hexagonal RbScO$_{2}$ in P6$_{3}$/mmc, #194, +1% axial strain in the [1$\bar{1}$00] direction / CAM-B3LYP / volume: 14.8 Å³/atom; vs experiment: unstrained RbScO2 (P63/mmc): volume = 14.63 Å³/atom (diffraction)
tetragonal RbCaAs in P4/nmm, #129 / DFT (PBEsol) / volume: 34.0 Å³/atom
orthorhombic Ge$_{3}$Si$_{7}$ in Imm2, #44 / PET-MAD-S 1.6 (machine-learned potential) / volume: 20.9 Å³/atom
CdI2-type SiS2 in P-3m1 / r2SCAN+D3(BJ) / volume: 18.0 Å³/atom; vs experiment: SiS2 (I-42d): volume = 21.34 Å³/atom (diffraction)
cubic MgScPtRh in F$\bar{4}$3m, #216 / DFT (r2SCAN) / volume: 16.0 Å³/atom
monoclinic Bi$_{2}$Se$_{3}$ (bismuth selenide) in P2$_{1}$/m, #11, (100)-plane biaxial strain: -3% / PET-MAD-S 1.6 (machine-learned potential) / volume: 31.0 Å³/atom; vs experiment: unstrained Bi2Se3 (R-3m): volume = 28.38 Å³/atom (diffraction)
orthorhombic Nb$_{5}$Ag in Cmmm, #65, +3% axial strain in the [100] direction / MACE-MPA-0 (machine-learned potential) / volume: 18.2 Å³/atom
CsI2 in C2/m, +1% biaxial strain in the (100) plane / DFT (LDA) / volume: 48.1 Å³/atom
cubic Cs$_{2}$SrMgBr$_{6}$ in Fm$\bar{3}$m, #225 / hybrid DFT (HSE06) / volume: 36.6 Å³/atom
orthorhombic InAsO$_{4}$ (indium arsenate) in Cmcm, #63 / DFT (PBEsol) / volume: 13.2 Å³/atom
monoclinic AgNCO in P2$_{1}$/m, #11, -3% axial strain in the [100] direction / r2SCAN+D3(BJ)-ATM / volume: 14.1 Å³/atom; vs experiment: unstrained AgNCO (P21/m): volume = 14.89 Å³/atom (diffraction)
TiP-type molybdenum monocarbide, external pressure of 4 GPa / DFT (r2SCAN) / volume: 10.3 Å³/atom